Simulation summary

wurtzite InAs (P63mc)
functional: HSE
computed Eg: 0.2 eV
expt.: InAs (wurtzite, P63mc): band gap 0.48 eV (nanostructure, 10 K, polarized photocurrent spectroscopy)

3C-SiC (F-43m), -1% biaxial strain in the (111) plane
functional: Tersoff (force field)
volume: 10 Å3/atom
expt.: unstrained SiC (F-43m): volume 10.35 Å³/atom (diffraction)

In2GaAl2Sb5 (R3m)
functional: PBE+D3
lowest q = 0 optical phonon frequency ν_opt (minus sign if imaginary): 27.58 1/cm

Ni3Fe intermetallic (No. 225)
functional: BLYP
remark: doubtful: it includes the strain energy of another functional's geometry
energy relative to the Pm-3m phase: 99.05 meV atom⁻¹

WC-type NbN
functional: MACE-MPA-0 (machine-learned potential)
formation energy per atom: -1.1 eV per atom
expt.: NbN (hexagonal): formation enthalpy -1.23 eV/atom

SnSSe (No. 10)
functional: HSE
computed minimum direct band gap: 1.731 eV

GdLuO3 (gadolinium lutetium oxide) (No. 156)
functional: HSEsol
maximum local spin moment: 6.848 μ_B

Fe3NiB2 (Cmcm), -1% biaxial strain in the (001) plane
functional: r²SCAN
density of states N(E) averaged over approximately EF ± 0.4 eV: 0.489 states/eV per atom
spin polarization near EF: -37.64 %
maximum local spin moment: 2.513 μ_B
elastic strain energy: 2.407 meV atom⁻¹
mean in-plane stress (negative in compression): -4.572 GPa

Sc4Mn2Ni2Ge3 (scandium manganese nickel germanide) (No. 63)
functional: GGA-PBE
net spin moment: 0.4 μB/atom

KZnCO3F (No. 187)
functional: LDA
volume: 12 Å3/atom
expt.: KZnCO3F (P-6c2): volume 13.02 Å³/atom (293 K, diffraction)

Sr2HfMnO6 (strontium hafnium manganese oxide) (No. 123), +4.5% uniaxial strain along [100]
functional: GGA-PBE
remark: not the ground state
maximum local spin moment: 2.791 μ_B

Hf2NbO6 (hafnium niobium oxide) (No. 164)
functional: GGA-PBEsol
volume: 10 Å3/atom